Calculated properties

* monoclinic In5AlP5As [Cm, no. 8]: HSE calculated largest eigenvalue gap in the neighborhood of the Fermi level 1.504 eV, calculated electronic gap between occupied and empty levels 1.504 eV
* monoclinic ordered Sn0.5Ge0.5Se [P21/c, no. 14], neutral point defect O_i, 32-atom cell: B3LYP calculated largest eigenvalue gap in the neighborhood of the Fermi level 1.810 eV, calculated electronic gap between occupied and empty levels 1.810 eV
* tetragonal barium aluminum sulfide (BaAl2S4) [P4/nbm, no. 125], neutral point defect Al_i, 28-atom cell: HSE calculated largest eigenvalue gap in the neighborhood of the Fermi level 2.015 eV, calculated electronic gap between occupied and empty levels 1.117 eV, net spin magnetisation per cell 1 μB; vs expt.: undoped BaAl2S4 (cubic, Pa-3): band gap = 4.1 eV
* H2P2ZrO6, sheet: GGA-PBEsol calculated largest eigenvalue gap in the neighborhood of the Fermi level 4.348 eV, calculated electronic gap between occupied and empty levels 4.348 eV
* stannite-type Cu2HgSiTe4: PBE0-1/3+SOC calculated largest eigenvalue gap in the neighborhood of the Fermi level 1.807 eV, calculated electronic gap between occupied and empty levels 1.807 eV
* delafossite copper indium oxide [R-3m, no. 166]: r²SCAN50 calculated largest eigenvalue gap in the neighborhood of the Fermi level 4.876 eV, calculated electronic gap between occupied and empty levels 4.876 eV
* monoclinic SrVP2O8 [C2/m, no. 12], neutral point defect Va_Sr, 48-atom cell: GGA-PBEsol calculated largest eigenvalue gap in the neighborhood of the Fermi level 1.074 eV, calculated electronic gap between occupied and empty levels 0.000 eV
* orthorhombic AgNCO [Cmcm, no. 63], point defect Cl_O, 25% Cl: HSE06+D3(BJ) calculated largest eigenvalue gap in the neighborhood of the Fermi level 3.669 eV, calculated electronic gap between occupied and empty levels 0.000 eV; vs expt.: undoped AgNCO (Cmcm): optical gap = 4.0 eV (optical)
* triclinic ordered In0.75Ga0.25P0.375As0.625 [P1, no. 1], neutral point defect Va_In (site 5 of 6), 32-atom cell: r²SCAN calculated largest eigenvalue gap in the neighborhood of the Fermi level 0.528 eV, calculated electronic gap between occupied and empty levels 0.000 eV
* SiC [P3m1]: SG4 calculated largest eigenvalue gap in the neighborhood of the Fermi level 1.537 eV, calculated electronic gap between occupied and empty levels 1.537 eV; vs expt.: SiC (6H): band gap = 3.02 eV (below 5 K)
* triclinic BaCu2Sb2Se6 [P-1, no. 2], neutral point defect Va_Se (next to 1 Cu and 2 Sb), 33-atom cell: HSE calculated largest eigenvalue gap in the neighborhood of the Fermi level 1.142 eV, calculated electronic gap between occupied and empty levels 1.142 eV
* BiTeO4 [P1], Sb substituting for Bi (site 3 of 3), 1 in 8: r²SCAN calculated largest eigenvalue gap in the neighborhood of the Fermi level 2.720 eV, calculated electronic gap between occupied and empty levels 2.720 eV
* AgC4N3 [Ima2], In substituting for Ag, 1 in 4: DFT-LDA calculated largest eigenvalue gap in the neighborhood of the Fermi level 2.720 eV, calculated electronic gap between occupied and empty levels 2.720 eV
* tetragonal B4PAsSb2 [I-42m, no. 121], point defect Te_Sb, 1 in 8: SCAN calculated largest eigenvalue gap in the neighborhood of the Fermi level 0.878 eV, calculated electronic gap between occupied and empty levels 0.000 eV
* triclinic iron(III) phosphate (FePO4) [P-1, no. 2]: PBE0 calculated largest eigenvalue gap in the neighborhood of the Fermi level 4.896 eV, calculated electronic gap between occupied and empty levels 4.896 eV, maximum atom-resolved spin moment 4.099 μB; vs expt.: FePO4 (Pnma): ordered moment = 4.15 μB (for Fe, at 2 K, by neutron diffraction, on a powder)
* trigonal MgCrF6 [P312, no. 149], neutral point defect F_i, 24-atom cell: HSE (remark: doubtful) calculated largest eigenvalue gap in the neighborhood of the Fermi level 2.969 eV
* tetragonal Cu2TlAlSe4 [I-42m, no. 121], point defect Mn_Cu, 1 in 8: HSE (remark: doubtful: the moment doesn't fit the electron count, so bands are partly filled on this k-mesh) calculated largest eigenvalue gap in the neighborhood of the Fermi level 0.593 eV, calculated electronic gap between occupied and empty levels 0.000 eV, net spin magnetisation per cell 5.25 μB, maximum atom-resolved spin moment 4.465 μB
* orthorhombic LuBiO3 [Pnma, no. 62], point defect Sb_Bi, 25% Sb: rev-vdW-DF2 calculated largest eigenvalue gap in the neighborhood of the Fermi level 2.787 eV, calculated electronic gap between occupied and empty levels 2.787 eV
* trigonal ordered Ga0.75Al0.25Se0.75S0.25 [P3m1, no. 156]: HSE06+D3(BJ) calculated largest eigenvalue gap in the neighborhood of the Fermi level 1.807 eV, calculated electronic gap between occupied and empty levels 1.807 eV
* monoclinic ordered Cs1.5Rb0.5AuSb [Pm, no. 6], point defect Se_Sb (site 2 of 2), 1 in 8: GGA-PBEsol calculated largest eigenvalue gap in the neighborhood of the Fermi level 0.715 eV, calculated electronic gap between occupied and empty levels 0.000 eV
* hexagonal ordered Mg0.5Zn0.5O [P63mc, no. 186], neutral point defect Va_O (next to 3 Mg and 1 Zn), 32-atom cell: HSE calculated largest eigenvalue gap in the neighborhood of the Fermi level 2.264 eV, calculated electronic gap between occupied and empty levels 2.264 eV; vs expt.: Mg0.5Zn0.5O (alloy): band gap = 4.5 eV (film)
* Pb4SnS4Se [C2/m]: HSEsol calculated largest eigenvalue gap in the neighborhood of the Fermi level 0.481 eV, calculated electronic gap between occupied and empty levels 0.481 eV
* CrAlF6 [P-31c], In substituting for Al, 1 in 6: B3LYP calculated largest eigenvalue gap in the neighborhood of the Fermi level 5.589 eV, calculated electronic gap between occupied and empty levels 5.589 eV, net spin magnetisation per cell 18 μB, maximum atom-resolved spin moment 2.546 μB
* ordered Hf0.6Zr0.4S0.8Se1.2, point defect Sb_Hf (next to 6 Se) in a sheet, 1 in 6: r²SCAN calculated largest eigenvalue gap in the neighborhood of the Fermi level 0.682 eV, calculated electronic gap between occupied and empty levels 0.000 eV